Computed values

compound; space group; system; functional; remark; calculated band-gap energy [eV]; lab value
yellow InCl; -; based on the r²SCAN-rVV10 crystal structure; PBE0; -; 3.25; -
B3 AlP; -; structure from r2SCAN relaxation; G₀W₀@PBE; -; 2.46; band gap 2.5 eV (sphalerite, 298 K)
orthorhombic Cs2ZnGe3Te8; P212121; based on the r²SCAN-rVV10 crystal structure; HSE06 with spin-orbit coupling; -; 1.01; band gap 1.07 eV (orthorhombic)
spinel HgCr2S4; -; structure from r2SCAN relaxation; G₀W₀@r²SCAN; -; 1.02; optical gap 1.4 eV (optical absorption edge)
zircon-type YPO4; -; -; HSE06+D3; -; 7.94; optical gap 8.55 eV (powder, 7 K, exciton peak in VUV luminescence excitation spectrum)
monoclinic Na6Si3OS8; P21/c; -; DFT (LDA); -; 3.42; Na6Si3OS8 (monoclinic): band gap 3.57 eV
1T-TiSe2; P-3m1; -; DFT-HSE06; -; 0.07; band gap 0.08 eV (1T, normal state (1x1x1), 300 K, ARPES)
chalcopyrite CuGaSe2; I-42d; structure from r2SCAN relaxation; an optimally tuned hybrid with spin-orbit coupling; -; 1.39; band gap 1.63 eV
monoclinic BaIn2O4; P21/c; -; HSEsol; -; 2.84; band gap 2.8 eV (monoclinic, powder, diffuse reflectance)
orthorhombic Nd2Te3; Pnma; -; rev-vdW-DF2; 4f levels left out; 0.00; Nd2Te3 (phase not stated): band gap 0.8 eV
rock-salt AgBr; Fm-3m; structure from r2SCAN relaxation; HISS; -; 2.65; band gap 2.5 eV (powder, UV-vis diffuse reflectance)
orthorhombic NdScO3; Pnma; structure from r2SCAN relaxation; G₀W₀@PBE; 4f levels left out; 6.72; NdScO3 (Pnma): optical gap 5.52 eV (extrapolated as a direct edge, at an unstated temperature, by spectroscopic ellipsometry, on a film)